DFT results

cubic PbHfO3 [Pm-3m] was studied in PBEsol, where its average volume per atom equals 13.8 Å3/atom. When PbHfO3 (Pbam) is measured, the volume is 14.12 Å³/atom (diffraction).
Within PBE, BaSrHf₂O₆ [P4/mmm] (uniaxial strain ε = +1% along [110]) is found to have an electron effective mass m* of 0.49 m0.
PbZnSe₂ [P3m1] was studied in PET-MAD-S 1.6+D3(BJ) (machine-learned potential), where its lowest Γ-point phonon frequency excluding acoustic modes (imaginary reported as negative) equals 13.22 cm⁻¹.
Within PET-OMat-S (machine-learned potential), chromium monotelluride [Fm3̄m] is found to have a K0 of 60 GPa. In experiments on CrTe (P63/mmc), the bulk modulus is 45.2 GPa.
Within LDA, Re₂S₃Se [Pm] (remark: doubtful: it includes the strain energy of another functional's geometry) is found to have an E_form of -0.46 eV per atom.
Within MACE-MPA-0 (machine-learned potential), PbCaSn₂O₆ [P4/mmm] is found to have a G_Hill of 80.95 GPa, a polycrystalline Young's modulus (Hill) of 205.6 GPa, an elastic tensor component C11 of 274.8 GPa, an elastic tensor component C12 of 86.95 GPa, an elastic tensor component C13 of 84.74 GPa and an elastic tensor component C33 of 275.5 GPa.
SnGeSe₄ [P3̄m1] (ε_biax = +1% in the (0001) plane) was studied in r2SCAN+D3(BJ), where its out-of-plane strain ε⊥ for the (0001) orientation equals -0.872 %.
Within r2SCAN+D3(BJ), tin(IV) chloride [P2/c] (remark: doubtful) is found to have an electron effective mass m* of 0.83 m0.
Within PBEsol, Au₄In₇Sb [Amm2] (uniaxial strain ε = -3% along [010]) is found to have a unit-cell parameter a of 4.685 Å, a cell parameter along the b axis of 9.045 Å, a lattice parameter c of 13.28 Å, a crystallographic density Dx of 10.12 g/cm3, a nearest-neighbor distance averaged over all atoms of 2.807 Å and a shortest bond length from Sb to its first coordination sphere of 2.826 Å.
Within MACE-MPA-0 (machine-learned potential), Ag₃Cu₃Al₂ [R3̄m] is found to have an average volume per atom of 14.9 Å3/atom.
Pt₃Pd₃GeSi₂ [Amm2] (ε_biax = -1.2% in the (001) plane) was studied in PET-OMat-S (machine-learned potential), where its average volume per atom equals 15.1 Å3/atom.
Within HSE06, a sheet of GeO is found to have a theoretical lowest direct band-gap energy E_dir of 3.601 eV.
β-silicon nitride was studied in PBE, where its crystallographic density Dx equals 3.134 g/cm3, its nearest-neighbor distance averaged over all atoms equals 1.744 Å, its unit-cell parameter a equals 7.661 Å, its lattice parameter c equals 2.925 Å and its Si-site bond length averaged over the 4 nearest neighbours equals 1.746 Å. When it is measured, the density is 3170 kg/m³ (β) and a = 7.595, c = 2.902 Å (β, X-ray diffraction).
MgZnTe2 [P3m1] (+1.6% biaxial strain in the (0001) plane) was studied in HSE03, where its theoretical bandgap equals 1.92 eV.
NaLaHf2O6 [Fm-3m] was studied in HSE06, where its theoretical bandgap equals 4.65 eV.
Within PBE, Si₆GeSn₅ [P3m1] (remark: doubtful) is found to have an elastic tensor component C44 of 29.49 GPa, a ν_VRH of 0.266, a HV (empirical estimate) of 4.802 GPa, a longitudinal sound speed in the polycrystalline material of 4.814 km s⁻¹, an aggregate shear-wave velocity VS of 2.718 km s⁻¹ and a Debye temperature derived from elastic moduli of 300.7 K.